{"compound": "Ta3Nb3CN5", "space_group": "Cm", "system": "+1.6% biaxial strain in the (001) plane", "method": "PBEsol", "lattice constant a [Å]": 12.32, "lattice constant b [Å]": 3.022, "lattice constant c [Å]": 7.475, "density [g/cm³]": 11.64, "mean distance to the nearest neighbour [Å]": 2.183, "shortest distance from N to its first shell of neighbours [Å]": 2.165}
{"compound": "Ti3VO8", "space_group": "C2/m", "method": "SevenNet-0 (machine-learned potential)", "volume [Å³/atom]": 11}
{"compound": "hexagonal La2O3", "space_group": "P-3m1", "system": "+1.5% biaxial strain in the (0001) plane", "experimental value": "unstrained La2O3 (P-3m1): electronic permittivity 4 (from refractive index squared), refractive index 2.03 (at 589 nm)", "method": "PBEsol", "lowest optical phonon at the zone centre (negative if imaginary) [cm⁻¹]": 104.0, "mean electronic relative permittivity": 4.896, "long-wavelength refractive index (mean over directions)": 2.213, "birefringence (extraordinary less ordinary index)": -0.001}
{"compound": "Sn3SiO8", "space_group": "R-3", "method": "rigid-ion Morse (force field)", "elastic constant C44 [GPa]": 100.6, "Poisson's ratio (Hill average)": 0.304, "longitudinal speed of sound in a polycrystal [km/s]": 7.593, "transverse speed of sound in a polycrystal [km/s]": 4.027, "elastic Debye temperature [K]": 616.2}
{"compound": "Co", "space_group": "Fm-3m", "experimental value": "bulk modulus 182 GPa (300 K)", "method": "r2SCAN", "bulk modulus [GPa]": 213}
{"compound": "LiTaO3", "space_group": "R-3c", "experimental value": "LiTaO3 (R3c): smallest direct gap 4.9 eV (298 K)", "method": "AM05", "calculated smallest direct gap [eV]": 3.256}
{"compound": "Co3Ni2Si10", "space_group": "C2/m", "system": "+1.2% biaxial strain in the (001) plane", "method": "MACE-MPA-0 (machine-learned potential)", "volume [Å³/atom]": 13}
{"compound": "ordered FeSn0.25Si0.75", "space_group": "R3", "system": "+0.5% uniaxial strain along [0001]", "method": "PBE", "density of states within about 0.2 eV of the Fermi level [states/eV per atom]": 0.834, "spin polarisation near the Fermi level [%]": -74.47, "largest spin moment on one atom [μB]": 1.522, "energy relative to the unstrained cell [meV/atom]": 0.199, "uniaxial stress, positive in tension [GPa]": 1.191}
{"compound": "B20 RuSi", "experimental value": "band gap 0.31 eV (activated resistivity)", "method": "GW (G₀W₀@PBE)", "remark": "doubtful: the step to a band edge, which was taken from another method's bands, may not hold here", "calculated band gap [eV]": 0.3}
{"compound": "δ3-MoN", "system": "+2.25% uniaxial strain along [0001]", "experimental value": "unstrained MoN (hexagonal): density 9.18 g/cm³ (theoretical density); unstrained MoN (hexagonal, N superlattice, P63mc): a = 5.725, c = 5.608 Å", "method": "PBE", "lattice constant a [Å]": 5.708, "lattice constant c [Å]": 5.800, "density [g/cm³]": 8.925, "mean distance to the nearest neighbour [Å]": 2.158, "shortest distance from N to its first shell of neighbours [Å]": 2.139, "longest distance from N to its first shell of neighbours [Å]": 2.253}
{"compound": "Y2Sc2AlInP6", "space_group": "P2/m", "method": "PBEsol", "formation energy [eV/atom]": -1.0}
{"compound": "CdSnO2", "space_group": "P4mm", "method": "LDA", "remark": "without LO-TO splitting", "highest zone-center phonon [cm-1]": 492}